Calculated properties

PBEsol predicts that GaAl2BAs4 (Pm) has a calculated largest energy gap near the Fermi level of 0.447 eV and a calculated ε(lowest unoccupied) − ε(highest occupied) of 0.447 eV. PBEsol predicts that defect stannite ZnIn$_2$Se$_4$ has a calculated largest energy gap near the Fermi level of 0.748 eV and a calculated ε(lowest unoccupied) − ε(highest occupied) of 0.748 eV. In the lab, ZnIn2Se4 (I-42m) shows a band gap of 1.82 eV (film, 293 K, optical absorption). LDA predicts that S at the N position ($\mathrm{S_{N}}$) (site 1 of 8) in ordered Si$_{0.5}$Ge$_{2.5}$N$_4$ (Pm, #6) (sublattice concentration 1/16) has a calculated largest energy gap near the Fermi level of 1.774 eV and a calculated ε(lowest unoccupied) − ε(highest occupied) of 0.000 eV. SCAN predicts that a neutral O interstitial in half-Heusler TiPtSn (F-43m) (24-atom cell) has a calculated largest energy gap near the Fermi level of 0.432 eV and a calculated ε(lowest unoccupied) − ε(highest occupied) of 0.432 eV. r2SCAN gives a neutral H vacancy in Mg2H2O3 (P-3m1) (28-atom cell) a calculated largest energy gap near the Fermi level of 4.244 eV and a calculated ε(lowest unoccupied) − ε(highest occupied) of 0.650 eV. PBE+D4 gives ordered In$_{0.5}$Ga$_{0.5}$S (P$\bar{3}$m1, #164) (at a (0001) biaxial strain of +0.75%) a calculated largest energy gap near the Fermi level of 0.893 eV and a calculated ε(lowest unoccupied) − ε(highest occupied) of 0.893 eV. HSE06@PBE gives a neutral native N interstitial ($\mathrm{N_{i}}$) in InGaAlN$_3$ (P3m1, #156) (36-site supercell) a calculated largest energy gap near the Fermi level of 1.642 eV, a calculated ε(lowest unoccupied) − ε(highest occupied) of 1.642 eV, a net spin magnetisation per cell of 1 μB and a largest local spin magnetic moment μ$_{spin}$ of 0.224 μB. PBE0 predicts that wurtzite BN has a calculated largest energy gap near the Fermi level of 7.311 eV and a calculated ε(lowest unoccupied) − ε(highest occupied) of 7.311 eV. In experiments on BN (hexagonal, P63/mmc), the band gap is 5.97 eV (single crystal). HSE06 predicts that W2Mo2SSe7 (Pm) has a calculated largest energy gap near the Fermi level of 1.406 eV and a calculated ε(lowest unoccupied) − ε(highest occupied) of 1.406 eV. r²SCAN+rVV10 predicts that a neutral Rb interstitial in RbLuOS (R3m) (28-atom cell) has a calculated largest energy gap near the Fermi level of 2.411 eV and a calculated ε(lowest unoccupied) − ε(highest occupied) of 0.000 eV. PBE0@PBE gives a neutral O interstitial in ZrNCl (R-3m) (24-atom cell) a calculated largest energy gap near the Fermi level of 3.808 eV and a calculated ε(lowest unoccupied) − ε(highest occupied) of 3.808 eV. As measured, undoped ZrNCl (R-3m) has a band gap of 3.0 eV. LDA gives GeSi$_2$N$_4$ (Cc, #9) a calculated largest energy gap near the Fermi level of 3.319 eV and a calculated ε(lowest unoccupied) − ε(highest occupied) of 3.319 eV. r2SCAN gives Se at the S position ($\mathrm{Se_{S}}$) in CaLa$_2$S$_4$ (I$\bar{4}$2d, #122) (sublattice concentration 1/16) a calculated largest energy gap near the Fermi level of 2.458 eV and a calculated ε(lowest unoccupied) − ε(highest occupied) of 2.458 eV. In the lab, undoped CaLa2S4 (Th3P4 type, I-43d) shows a band gap of 2.7 eV (powder). HSE06 predicts that ordered Cd$_{0.375}$Zn$_{0.625}$S (P3m1, #156) has a calculated largest energy gap near the Fermi level of 2.334 eV and a calculated ε(lowest unoccupied) − ε(highest occupied) of 2.334 eV. PBEsol predicts that Sn at the In position ($\mathrm{Sn_{In}}$) in InGa$_2$AlO$_6$ (R3, #146) (sublattice concentration 1/4) has a calculated largest energy gap near the Fermi level of 2.318 eV and a calculated ε(lowest unoccupied) − ε(highest occupied) of 0.000 eV. HSE06@PBE predicts that Ca$_3$PbF$_8$ (Cmmm, #65) has a calculated largest energy gap near the Fermi level of 6.478 eV and a calculated ε(lowest unoccupied) − ε(highest occupied) of 6.478 eV. r2SCAN gives Hf substituting for Ti in SrPbTi2O6 (I4mm) (1 in 6) a calculated largest energy gap near the Fermi level of 2.340 eV and a calculated ε(lowest unoccupied) − ε(highest occupied) of 2.340 eV. In experiments on Pb0.5Sr0.5TiO3 (alloy), the optical gap is 3.55 eV (film). r²SCAN+D4 gives P at the Se position ($\mathrm{P_{Se}}$) (3-fold site) in rhombohedral Bi$_2$Se$_3$ (R$\bar{3}$m, #166) (dopant: P, 16.7%) a calculated largest energy gap near the Fermi level of 0.500 eV and a calculated ε(lowest unoccupied) − ε(highest occupied) of 0.000 eV. In the lab, undoped Bi2Se3 (tetradymite type, R-3m) shows a band gap of 0.28 eV. PBE predicts that a neutral Pt-on-Ti antisite ($\mathrm{Pt_{Ti}}$) in ZrTiPt$_2$Sn$_2$ (R3m, #160) (24-site supercell) has a calculated largest energy gap near the Fermi level of 0.439 eV and a calculated ε(lowest unoccupied) − ε(highest occupied) of 0.000 eV. GFN1-xTB (tight binding) gives B$_6$N$_5$P (R3, #146) a calculated largest energy gap near the Fermi level of 6.185 eV and a calculated ε(lowest unoccupied) − ε(highest occupied) of 6.185 eV. rev-vdW-DF2 gives a neutral Te vacancy (site 3 of 4) in WMoTe4 (P-3m1) (36-atom cell) a calculated largest energy gap near the Fermi level of 0.435 eV and a calculated ε(lowest unoccupied) − ε(highest occupied) of 0.435 eV. r²SCAN+rVV10 gives γ-GaSe (at a (0001) biaxial strain of +2%) a calculated largest energy gap near the Fermi level of 0.731 eV and a calculated ε(lowest unoccupied) − ε(highest occupied) of 0.731 eV. When unstrained GaSe (R3m) is measured, the band gap is 2.0 eV. PBE gives Se at the Sb position ($\mathrm{Se_{Sb}}$) (next to 2 Al and 2 Ga) in GaAl$_2$Sb$_3$ (Cm, #8) (sublattice concentration 1/15) a calculated largest energy gap near the Fermi level of 0.417 eV and a calculated ε(lowest unoccupied) − ε(highest occupied) of 0.000 eV. r²SCAN+rVV10 predicts that a neutral Ge vacancy (site 4 of 4) in SnGe4SeTe4 (Cm) (30-atom cell) has a calculated largest energy gap near the Fermi level of 0.821 eV and a calculated ε(lowest unoccupied) − ε(highest occupied) of 0.000 eV. r2SCAN predicts that ZnO (P4$_2$/mnm, #136) has a calculated largest energy gap near the Fermi level of 1.202 eV and a calculated ε(lowest unoccupied) − ε(highest occupied) of 1.202 eV. When ZnO (phase not stated) is measured, the band gap is 3.2 eV (near room temperature). PBE0@PBE gives a neutral S-on-Se antisite ($\mathrm{S_{Se}}$) in WSSe (R3m, #160) (36-site supercell) a calculated largest energy gap near the Fermi level of 1.925 eV and a calculated ε(lowest unoccupied) − ε(highest occupied) of 1.925 eV. Experimentally, WSSe (R3m) has an optical gap of 1.84 eV (film, 1 layer, photoluminescence band centre). LDA predicts that a sheet of Sb$_4$SSe$_2$Te$_3$ has a calculated largest energy gap near the Fermi level of 0.628 eV and a calculated ε(lowest unoccupied) − ε(highest occupied) of 0.628 eV. HSE06@PBE predicts that ordered Ga$_{0.25}$Al$_{0.75}$N (P$\bar{4}$3m, #215) has a calculated largest energy gap near the Fermi level of 4.705 eV and a calculated ε(lowest unoccupied) − ε(highest occupied) of 4.705 eV. Experiment gives Ga0.25Al0.75N (alloy, wurtzite, P63mc) a band gap of 5.25 eV (film, 300 K, deep-UV photoluminescence). PBE+U gives NbVO5 (Cc) a calculated largest energy gap near the Fermi level of 2.253 eV and a calculated ε(lowest unoccupied) − ε(highest occupied) of 2.253 eV. PBEsol gives PbSn$_2$O$_3$ (P4/nmm, #129) a calculated largest energy gap near the Fermi level of 0.308 eV and a calculated ε(lowest unoccupied) − ε(highest occupied) of 0.308 eV. HSEsol gives a neutral vacancy on the Sn sublattice ($\mathrm{V_{Sn}}$) (site 1 of 3) in ordered Sn$_{0.75}$Ge$_{0.25}$O$_2$ (Pmmm, #47) (24-site supercell) a calculated largest energy gap near the Fermi level of 0.467 eV, a calculated ε(lowest unoccupied) − ε(highest occupied) of 0.000 eV, a net spin magnetisation per cell of 4 μB and a largest local spin magnetic moment μ$_{spin}$ of 0.583 μB. PBE gives O at the N position ($\mathrm{O_{N}}$) (next to 1 In and 5 Sc) in Sc$_3$InAlN$_5$ (Cm, #8) (sublattice concentration 1/15) a calculated largest energy gap near the Fermi level of 1.024 eV and a calculated ε(lowest unoccupied) − ε(highest occupied) of 0.000 eV.